Simulation summary

ZrSiC2 (space group P63mc) by PBE0 → calculated band gap 2.20 eV
PbFeZr2O6 (space group P4/mmm), on the lattice of PbCaZr2O6 by SCAN (remark: doubtful: the run may have ended in a false, metastable or unconverged electronic or spin state) → calculated band gap 0.00 eV
ordered Hf0.25Ti0.75O2 (space group C2/m), +1.5% uniaxial strain along [001] by PBE → calculated band gap 1.95 eV
ordered Ba0.5Sr0.5HfO3 (space group P4/mmm) by MS2 → calculated band gap 3.87 eV
Ta3C2Si (space group P-3m1) by LDA → calculated band gap 0.00 eV
GeSi2O6 (space group C2), +1.6% biaxial strain in the (100) plane, other dimensions held by HSE06@PBE → calculated band gap 6.64 eV
ScYAlN3 (space group P3m1) by optB88-vdW → calculated band gap 0.42 eV
cubic perovskite PbTiO3 by GW (G₀W₀@PBE) → calculated band gap 3.04 eV
glaserite-type K1.5Na0.5SeO4 (space group P-3m1), +1.5% uniaxial strain along [1-100] by LDA → calculated band gap 3.74 eV
Ba3SnNb2O9 (space group P-3m1) by PBE0 → calculated band gap 2.70 eV
FePb2TaO6 (space group Pmna) by LDA (remark: not the ground state) → calculated band gap 0.00 eV
In4NPAs2 (space group Cm), -1% biaxial strain in the (001) plane by HSE06 (remark: doubtful: the step to a band edge, which was taken from another method's bands, may not hold here) → calculated band gap 0.00 eV
ordered HfSe0.75S1.25, two-dimensional crystal, -2.4% biaxial strain in its plane by HSE06@PBE → calculated band gap 1.12 eV
InGa5N6 (space group Cm), -1% biaxial strain in the (001) plane by HSE06@PBE → calculated band gap 2.52 eV
CoNiB (space group Ima2) by PBE → calculated band gap 0.00 eV
Sn2Si2CGe3 (space group R3m), -2% biaxial strain in the (0001) plane by PBEsol → calculated band gap 0.00 eV
SnSSe (space group P2/m), +3% uniaxial strain along [001] by B3LYP → calculated band gap 1.63 eV [experimental value: SnSSe (alloy, P-3m1): band gap 1.59 eV (nanostructure, diffuse reflectance)]
Si2P2O (space group Cmc21), +1% biaxial strain in the (001) plane by HSE06 → calculated band gap 2.34 eV
PbSnCl4 (space group P4/nmm) by r2SCAN+rVV10 → calculated band gap 2.10 eV
AlGaO3 (space group R32) by HSE06@PBE → calculated band gap 5.47 eV [experimental value: AlGaO3 (alloy, R-3c): band gap 6.45 eV (film, XPS energy-loss onset)]
SnSi2Ge3 (space group C2221) by HSE06 → calculated band gap 0.97 eV
Ga2GeSiO7 (space group Cm), on the lattice of In2GeSiO7 by AM05 → calculated band gap 1.61 eV
Ca3H2I4 (space group I4/mmm), at 1.5 GPa by PBE0@PBE → calculated band gap 4.26 eV
FeB2N3 (space group R32) by r2SCAN → calculated band gap 0.00 eV
Ba2LaCu3O7 (space group Pmmm), -1.5% biaxial strain in the (001) plane by r2SCAN → calculated band gap 0.00 eV
alpha-GaPO4 (space group P3121), +1% biaxial strain in the (0001) plane by HSE06@PBE → calculated band gap 6.26 eV [experimental value: unstrained GaPO4 (P3121): band gap 7.1 eV]
HfSi2O6 (space group C222), at 4 GPa by PBE → calculated band gap 5.04 eV
Ga2AlP3 (space group Imm2) by HSE06@PBE → calculated band gap 2.33 eV
ordered Ge0.5Si0.5C (space group R3m), on the lattice of SnSiC2 by PBE0@PBE → calculated band gap 2.91 eV
Mg10TlGa (space group C2), -1.5% biaxial strain in the (001) plane by PBE+D3 → calculated band gap 0.00 eV
ordered Cd0.5Zn0.5S (space group R3m) by HSE06@PBE → calculated band gap 2.38 eV
CdInAlO4 (space group Imma), +4.5% biaxial strain in the (001) plane by WC → calculated band gap 1.08 eV